Calculated properties

cubic potassium hexabromoplatinate by HSE06@PBE -> computed lowest direct bandgap 2.097 eV
Pb2SSe (11-20) surface [R3m], 6.3 Å film by HSE06@PBE -> computed lowest direct bandgap 1.317 eV; vs experimental value: bulk PbS0.5Se0.5 (alloy, Fm-3m): band gap = 0.33 eV (300 K)